Computed values

[PBE+D3(BJ)] rhombohedral Sb (space group R-3m) (remark: doubtful): density of electronic states g(E) within roughly 0.4 eV on either side of the Fermi level = 0.465 states/eV per atom, total-energy difference E − E_R-3m = -9.18 meV atom⁻¹
[r2SCAN] Ge2PBr, sheet: computed Eg (direct) = 1.394 eV
[PBE] cubic KNaSbNbO6 (space group F-43m), biaxially strained by -1.5% in the (110) plane: atomic volume = 12.5 A^3/atom
[SCAN] NaCuAs (space group P63/mmc): density of electronic states g(E) within roughly 0.2 eV on either side of the Fermi level = 0.657 states/eV per atom
[PBEsol] orthorhombic KLaTi2O6 (space group Amm2) (remark: doubtful): hole effective mass (harmonic mean over directions) = 1.251 mₑ
[PBE0@PBE] CaTa2O6 (space group P42/mnm), +0.8% biaxial strain in the (100) plane: computed Eg (direct) = 5.052 eV
[PBE] tetragonal LiAlSn2P4 (space group I-4), at a pressure of 6 GPa: (V − V0)/V0 = -8.578 %
[r2SCAN] monoclinic Ca2V3O8 (space group C2/m): maximum spin magnetic moment on a single atom = 1.030 μ_B
[HSE06] ferroelectric orthorhombic HfO2: computed energy band gap = 6.06 eV; vs lab value: HfO2 (phase not stated): band gap = 5.8 eV
[PBE] BiScO3 (space group P4mm), at 5 GPa (remark: doubtful: it includes the strain energy of another functional's geometry): enthalpy relative to the R3c phase = 106.6 meV atom⁻¹
[PBEsol] monoclinic Sr2HfRuO6 (space group C2/m), biaxially strained by +1.5% in the (001) plane: magnetization M = 0.20 Bohr magnetons per atom
[PBE] tetragonal Sc2PBr (space group P4/mmm): atomic volume = 18.9 A^3/atom
[PET-OMAD-S (machine-learned potential)] beta-HGaO2: atomic volume = 7.9 A^3/atom; vs lab value: HGaO2 (Pnma): volume = 8.22 Å³/atom (293 K, diffraction)
[r2SCAN] CsKCdSe2 (space group P-4m2): Debye characteristic temperature from elastic data = 144.0 K
[PBEsol] orthorhombic ScGe2TaO6 (space group Pmm2): conduction-band effective mass = 0.54 mₑ
[PBE+U] trigonal Ba4SrV5O14 (space group P-3m1): ΔEf = -2.85 eV per atom
[PBEsol] hexagonal TaSiC2 (space group P63mc), at a pressure of 6 GPa: density of states at the Fermi energy = 0.361 states/eV per atom
[r2SCAN0] NiSnBr6 (space group R3): maximum spin magnetic moment on a single atom = 1.669 μ_B
[PBEsol] ScTeCl, atomically thin sheet, fixed GaTeCl cell: computed Eg (direct) = 1.928 eV
[HSE06@PBE] monoclinic CdZn5S3Se3 (space group Cm), biaxially strained by -1.5% in the (001) plane: computed Eg (direct) = 2.514 eV
[PBEsol] ZrNbGeSi (space group R3m): density of electronic states g(E) within roughly 0.2 eV on either side of the Fermi level = 0.585 states/eV per atom, ⟨vF⟩ = 3.634 10⁵ m/s
[PBE+D3(BJ)] rhombohedral BiSb3Te6 (space group R3m): atomic volume = 32.0 A^3/atom
[HSE06@PBE] tetragonal Ga2SbAs (space group P-4m2), [100]–[001] shear strain: +3.38%: computed Eg (direct) = 0.718 eV; vs lab value: unstrained GaAs0.5Sb0.5 (alloy, F-43m): band gap = 0.81 eV
[PBE] orthorhombic Mg2SnS4 (space group Pnma): conduction-band effective mass = 0.29 mₑ